First-principles data

Task: estimate the RPBE result for substitutional C on the N site (next to 3 Nb and 3 Ta) in TaNb2V3N6 [P-6m2] (16.7% C).
Answer: density of states within about 0.4 eV of the Fermi energy 0.334 states/eV per atom

Task: estimate the DFT (LDA) result for δ-MoN [P6_3mc].
Answer: density of states within about 0.4 eV of the Fermi energy 0.402 states/eV per atom

Task: estimate the DFT-r2SCAN result for hexagonal MnFeP [P-62m].
Answer: density of states within about 0.4 eV of the Fermi energy 0.349 states/eV per atom, spin polarization around the Fermi energy 3.11 % and largest on-site spin moment 3.227 μB
In the lab, MnFeP (Pnma) shows an ordered moment of 2.6 μB (for Mn).

Q: What does TPSS give for substitutional As on the P site in filled skutterudite LaOs4P12 [Im-3] (1 in 24) (remark: doubtful)?
A: The density of states within about 0.4 eV of the Fermi energy is 0.233 states/eV per atom.